Simulation summary

According to DFT (r2SCAN), Na4SnSe4 (P-421c) has an average volume per atom of 27.0 A^3/atom. Experimentally, ThCo (Cmcm) has a volume of 21.16 Å³/atom (diffraction). According to DFT (r2SCAN), ThCo (R-3m) has an average volume per atom of 23.1 A^3/atom. When KAg3Se2 (C2/m) is measured, the volume is 23.98 Å³/atom (diffraction). According to r2SCAN+rVV10, KAg3Se2 (C2/m) has an average volume per atom of 23.4 A^3/atom. At the r2SCAN+U level, LiNiO2 (C2/m) shows an average volume per atom of 8.4 A^3/atom. According to DFT (r2SCAN), NaTl2LuF6 (Fm-3m) has an average volume per atom of 16.7 A^3/atom. At the r2SCAN+rVV10 level, Cs2OsBrClF4 (Fmm2) shows an average volume per atom of 22.9 A^3/atom. According to DFT (r2SCAN), NaPd2H2 (R-3m) has an average volume per atom of 11.7 A^3/atom. At the DFT (r2SCAN) level, KRhIrSb2 (P4/nmm) shows an average volume per atom of 25.3 A^3/atom. In the lab, MnSeO4 (Pnma) shows a volume of 13.39 Å³/atom (diffraction). At the r2SCAN+U level, MnSeO4 (I-4) shows an average volume per atom of 19.2 A^3/atom. At the PBE0 level, Rb2LiFeO4 (Cmc21) shows an average volume per atom of 16.7 A^3/atom. According to DFT (r2SCAN), K3CoO2 (P42/mnm) has an average volume per atom of 21.3 A^3/atom. According to DFT (r2SCAN), ZrRhSn (P-62c) has an average volume per atom of 19.0 A^3/atom. At the r2SCAN+rVV10 level, Th6O6Te5Cl2 (I4mm) shows an average volume per atom of 21.8 A^3/atom. When NiSe (P63/mmc) is measured, the volume is 15.55 Å³/atom (diffraction). At the DFT (PBE) level, sederholmite (NiSe) shows an average volume per atom of 15.5 A^3/atom. According to DFT (r2SCAN), Mg3TiO4 (P2/c) (no spin) has an average volume per atom of 9.5 A^3/atom. According to DFT (PBE), BaLaTi2O6 (Fm-3m) has an average volume per atom of 12.7 A^3/atom. According to r2SCAN+U, Cs3CoO4 (C2/m) has an average volume per atom of 24.0 A^3/atom. In experiments on Bi2Fe4O9 (Pbam), the volume is 13.34 Å³/atom (diffraction). According to r2SCAN+rVV10, mullite-type Bi2Fe4O9 has an average volume per atom of 13.3 A^3/atom. According to hybrid DFT (HSE06), Sr2TiGeN4 (P4mm) has an average volume per atom of 14.2 A^3/atom. At the r2SCAN+rVV10 level, FeGeO3Br (R-3) shows an average volume per atom of 19.0 A^3/atom. At the DFT (r2SCAN) level, CoMnF8 (P-1) shows an average volume per atom of 11.9 A^3/atom. In experiments on Ta3Sb (Pm-3n), the volume is 18.24 Å³/atom (diffraction). According to DFT (PBE), A15 Ta3Sb has an average volume per atom of 18.6 A^3/atom. According to r2SCAN+rVV10, KCuZnAs4 (I-4m2) has an average volume per atom of 23.3 A^3/atom. Experiment gives Lu6Ni2Sn (Immm) a volume of 22.88 Å³/atom (diffraction). At the DFT (PBE) level, Lu6Ni2Sn (Immm) shows an average volume per atom of 23.7 A^3/atom. At the r2SCANh level, RaAlGeH (P3m1) shows an average volume per atom of 22.8 A^3/atom. At the r2SCAN+rVV10 level, Ni3(TeO3)2Br2 (R-3m) shows an average volume per atom of 16.9 A^3/atom. According to r2SCAN+U, TlMn2OF5 (I222) has an average volume per atom of 14.4 A^3/atom. At the DFT (r2SCAN) level, PdBrF (P3m1) shows an average volume per atom of 20.9 A^3/atom. According to DFT (r2SCAN), CsAu2F7 (Ccce) has an average volume per atom of 17.8 A^3/atom. According to hybrid DFT (HSE06), CsBaLa3Sb2Se3 (R3m) has an average volume per atom of 36.3 A^3/atom. According to r2SCAN+rVV10, AsCl5 (P-43m) has an average volume per atom of 31.3 A^3/atom. According to r2SCAN+rVV10, BaReO3Cl3 (P21) has an average volume per atom of 21.8 A^3/atom.